Calculated properties

| crystal | space group | case | functional | result | lab value |
|---|---|---|---|---|---|
| CeAu4Si2 | Cmmm | +3% biaxial strain in the (100) plane | GGA-PBE | lattice parameter a 4.246 angstrom; unit cell dimension b 14.38 angstrom; lattice constant c 4.501 angstrom; ρ 11.89 g/cm3; mean NN distance 2.601 angstrom; shortest Si–neighbor distance in the first coordination shell 2.378 angstrom | - |
| ordered Zr0.2Ti0.8N | Immm | pressurized to 1.5 GPa | r²SCAN+rVV10 | theoretical E_gap 0.00 eV | - |
| MgZn2S2Se | Imm2 | - | HSE06@PBE | theoretical direct gap Eg,dir 3.151 eV | - |
| hafnium tin oxide (HfSnO4) | Cmmm | - | GGA-PBE | formation energy per atom -2.52 eV per atom | - |
| CoNi2WO6 | R3 | at 2 GPa | HSE03 | max. atomic spin moment ms 2.659 Bohr magnetons | - |
| infinite-layer CaCuO2 | - | - | GGA-PBEsol | volume 11.5 A^3/atom | - |
| ordered MgS0.8Se0.2 | R3m | - | PET-MAD-S 1.6 (machine-learned potential) | B0 55 GPa | - |
| PdNiGe2 | P4mm | - | GGA-PBEsol | volume 14.1 A^3/atom | - |
| Sr2HfZrO6 | I4/m | - | GGA-PBE | formation energy per atom -3.36 eV per atom | - |
| tungsten hafnium tin sulfide (WHf2SnS8) | C2/m | - | PET-OMAD-S (machine-learned potential) | volume 21.9 A^3/atom | - |
| indium gallium sulfide (InGaS3) | P63/mmc | - | r²SCAN | theoretical direct gap Eg,dir 0.339 eV | InGaS3 (P61): band gap = 2.73 eV (imaging spectroscopic ellipsometry) |
| ordered Mg0.5Cd0.5SnO3 | Pmn21 | - | MACE-MPA-0 (machine-learned potential) | lowest Γ-point phonon frequency excluding acoustic modes (imaginary reported as negative) -47.76 cm-1 | - |